Within PBE, LaNi₂P₂ [I4/mmm] (+1% strain applied along the [110] axis) is found to have a mean transverse strain of -0.331 %.
beryllium (Be) [P6₃/mmc] (under 8 GPa pressure) was studied in r2SCAN+rVV10, where its density of states within about 0.2 eV of the Fermi level equals 0.053 states/eV per atom, its Drude plasma energy (mean over directions) equals 6.042 eV, its Drude plasma energy (in the basal plane) equals 6.497 eV, its Drude plasma energy (along c) equals 5.010 eV, its resistivity times mean free path, ρλ (mean over directions) equals 18.47 10⁻¹⁶ Ω m² and its resistivity times mean free path, ρλ (in the basal plane) equals 16.32 10⁻¹⁶ Ω m².
Within WC, ilmenite magnesium metastannate is found to have an electron effective mass of 0.30 m_e.
Mo2Co [Fm-3m] was studied in WC (remark: not the ground state), where its density of states within about 0.2 eV of the Fermi level equals 1.302 states/eV per atom and its mean Fermi velocity equals 3.347 10⁵ m/s.
B20 RuGe (+3% biaxial (001) strain at constant perpendicular cell length) was studied in LDA, where its calculated band gap equals 0.00 eV. Experiment gives unstrained RuGe (B20 cubic, P213) a band gap of 0.15 eV (ceramic, electrical resistivity).
ordered MgTe₀.₅S₀.₅ [P4̄m2] was studied in PBE, where its volume equals 28.2 Å³/atom.
Rb₂Pd₃Te₄ [Fddd] was studied in HSE06, where its calculated band gap equals 1.00 eV.
Within LDA, a two-dimensional structure of vanadium(III) oxybromide (VOBr) (under an in-plane biaxial strain of +0.75%) is found to have a magnetic moment of 0.66 μB/atom.